* Ru₈N₅ in P4/mmm, No. 123: LDA density of states within about 0.4 eV of the Fermi level 1.161 states/eV per atom
* Al₃NSb₂ in Immm, No. 71: rev-vdW-DF2 volume 19.3 Å³/atom
* B1 CaS: AM05 (remark: without LO-TO splitting) highest zone-center phonon 223 cm-1 [measured: highest zone-centre phonon = 229 cm⁻¹ (single crystal, infrared reflection)]
* WMoSe₂Te₂ in P6̄m2, No. 187: PBE+D3(BJ) lattice constant a 3.375 Å, lattice constant c 13.25 Å, density 8.800 g/cm³, mean distance to the nearest neighbour 2.623 Å, shortest distance from Se to its first shell of neighbours 2.554 Å, longest distance from Se to its first shell of neighbours 2.554 Å
* MgZnS2 in P-4m2: WC calculated smallest direct gap 2.521 eV
* Hf₂CoPt₃Si₄ in P4̄m2, No. 115, (001) in-plane biaxial strain of +4.5%: PBE lattice constant a 4.080 Å, lattice constant c 9.637 Å, density 11.53 g/cm³, mean distance to the nearest neighbour 2.483 Å, shortest distance from Hf to its first shell of neighbours 3.076 Å, longest distance from Hf to its first shell of neighbours 3.239 Å
* TaMo3S6Te2 in P-6m2: r²SCAN+rVV10 density of states within about 0.4 eV of the Fermi level 0.210 states/eV per atom
* SiC in F4̄3m, No. 216, in the GeC lattice: HSE06@PBE calculated band gap 2.32 eV [measured: unstrained SiC (beta, F-43m): band gap = 2.4 eV]
* rock-salt ZrN in Fm-3m: SevenNet-l3i5 (machine-learned potential) volume 12.3 Å³/atom [measured: volume = 11.99 Å³/atom (diffraction)]
* Ba₂ScGaO₄F₂ in I4/mmm, No. 139: LDA calculated band gap 3.50 eV
* WSSe in P3m1, No. 156: rev-vdW-DF2 volume 19.5 Å³/atom
* MgZn₂O₃ in P3m1, No. 156, P3m1 ordering, 33% unlike pairs: BLYP volume 12.7 Å³/atom
* zinc blende ZnS: PBE+D4 (remark: doubtful: it includes the strain energy of another functional's geometry) energy relative to the P63mc (form 1) structure -3.19 meV/atom
* WVS₃Te in P3m1, No. 156: PBE+D3(BJ) volume 18.4 Å³/atom
* BaSrTi₂O₆ in P4/mmm, No. 123, -1.6% strain applied along the [110] axis: rigid-ion Morse (force field) energy relative to the unstrained cell 2.505 meV/atom, uniaxial stress, positive in tension -4.090 GPa
* Mn₂FeNi in P4/mmm, No. 123: PBE density of states within about 0.2 eV of the Fermi level 0.930 states/eV per atom, spin polarisation near the Fermi level 35.69 %, largest spin moment on one atom 3.405 μB